Computed values

According to r2SCAN+rVV10, monoclinic Sr(H$_{2}$PO$_{2}$)$_{2}$ (strontium hypophosphite) in #15 (at a temperature of 300 K) has a lattice thermal conductivity along the c axis of 4.0 W/m·K.

According to r2SCAN+rVV10, trigonal Cs$_{3}$Bi$_{2}$Cl$_{9}$ (cesium nonachlorodibismuthate) in #164 has a largest electro-optic tensor element r$_{ij}$ of 0.00 pm/V, a (n³r)_max of 0.00 pm/V and a maximum electro-optic figure of merit n³r/ε (ε along the field) of 0.00 pm/V.

At the r2SCAN and r2SCAN+rVV10 level, CaAs2S4 in P1 shows a refractive index for light polarized at θ = 81° from z and φ = 82° from x of 2.329, a refractive index for light polarized at θ = 19° from z and φ = −160° from x of 2.730 and a refractive index for light polarized at θ = 73° from z and φ = −11° from x of 2.980.

According to r2SCAN+rVV10, monoclinic Ga$_{2}$SrBa$_{2}$As$_{4}$ in #12 (at a temperature of 600 K) has a phononic part of the thermal conductivity for heat flow along the crystallographic a axis of 0.80 W/m·K, a b-axis lattice thermal conductivity of 1.4 W/m·K and a lattice thermal conductivity along the c axis of 0.66 W/m·K.

According to PBEsol + SOC, D019 Ir$_{3}$W has a phonon energy at which the cumulative resistivity at 77 K reaches 50% of its total of 18 meV.

At the DFT-r2SCAN level, 2H-aluminum nitride shows a powder SHG coefficient of 1.56 pm/V, a maximum SHG coefficient d for parallel pump and harmonic polarizations of 3.64 pm/V and a nonlinear optical Miller delta δ$_{M}$ of 0.048 pm/V.

According to HSE06 + SOC, free holes in orthorhombic CuC$_{2}$N$_{3}$ (copper(I) dicyanamide) in #63 has a Seebeck coefficient α for a doping density of 1e+18/cm³ at 900 K of 812 uV/K, a Seebeck coefficient α for a doping density of 1e+19/cm³ at 900 K of 614 uV/K, a Seebeck coefficient α for a doping density of 1e+20/cm³ at 900 K of 416 uV/K and a Seebeck coefficient α for a doping density of 1e+21/cm³ at 900 K of 224 uV/K.

According to DFT-r2SCAN, tetragonal AcOCl (actinium oxychloride) in #129 (at a temperature of 600 K) has a median mean free path Λ of thermal energy carriers of 6.8 nm, a thermal-conductivity-weighted median phonon group velocity of 2.1 km/s and a median phonon scattering time for heat-carrying modes of 4.2 ps.

According to r2SCAN+U, triclinic V$_{3}$Sc$_{2}$O$_{8}$ in #2 has a pressure coefficient dω/dp of the highest optical phonon of 4.5 cm-1/GPa, a −∂ln ν/∂ln V for the topmost phonon mode of 1.20, a min. Grüneisen γ (modes ≥ 50 cm-1) of 0.58 and a K of 187 GPa.

According to r2SCAN+U, triclinic V$_{2}$Y$_{2}$O$_{7}$ in #2 (at a temperature of 300 K) has an intragrain lattice thermal conductivity along a for a grain size of 100 nm of 4.1 W/m·K, a lattice thermal conductivity κ$_{L}$ of an individual 100 nm crystallite along the b axis of 4.1 W/m·K and a lattice thermal conductivity κ$_{L}$ of an individual 100 nm crystallite along the c axis of 4.3 W/m·K.

At the DFT-r2SCAN level, LaHfSbO6 in P-31c (at 300 K) shows a cutoff frequency for 50% of the phonon heat transport of 55 cm⁻¹ and a cutoff frequency for 90% of the phonon heat transport of 155 cm⁻¹.

According to HSE06 + SOC, electron carriers in monoclinic C$_{12}$H$_{6}$Li$_{2}$O$_{4}$ (dilithium naphthalenedicarboxylate) in #14 has a Seebeck coefficient α for a doping density of 1e+18/cm³ at 900 K of -767 uV/K, a Seebeck coefficient α for a doping density of 1e+19/cm³ at 900 K of -569 uV/K, a Seebeck coefficient α for a doping density of 1e+20/cm³ at 900 K of -370 uV/K and a Seebeck coefficient α for a doping density of 1e+21/cm³ at 900 K of -168 uV/K.

According to r2SCAN+rVV10, SnTe in R3m has a ΔH$_{f}$ of -0.28 eV/atom. Experiment gives SnTe (Fm-3m) a formation enthalpy of -60.6 kJ/mol, or -0.314 eV per atom (give or take 0.043, at 298 K, by mass spectrometry of the vapour).

According to DFT-r2SCAN, Al4GeS7 in Pmn21 has a vibrational Helmholtz energy A$_{vib}$ at 50 K of 48 meV per atom, a vibrational Helmholtz energy A$_{vib}$ at 100 K of 45 meV per atom, a vibrational Helmholtz energy A$_{vib}$ at 200 K of 30 meV per atom, a vibrational Helmholtz energy A$_{vib}$ at 298 K of 6 meV per atom, a vibrational Helmholtz energy A$_{vib}$ at 600 K of -106 meV per atom and a vibrational Helmholtz energy A$_{vib}$ at 1000 K of -312 meV per atom.

According to r2SCAN+U, MnH₂P₂O₇ in C2/c (absolute temperature 300 K) has a cutoff frequency for 50% of the phonon heat transport of 61 cm⁻¹ and a cutoff frequency for 90% of the phonon heat transport of 178 cm⁻¹.

According to DFT-r2SCAN, orthorhombic Y$_{2}$WO$_{6}$ (yttrium oxytungstate) in #19 has a phonon frequency ω of the mode with the highest Raman intensity of 835 cm⁻¹, a percent area of the most intense Raman band of 14, an absolute Raman scattering efficiency of the strongest line of 140 ×10⁻⁹ per cm per sr, a Raman scattering efficiency integrated over the whole spectrum of 980 ×10⁻⁹ per cm per sr and a mean ε$_{∞}$ of 4.28.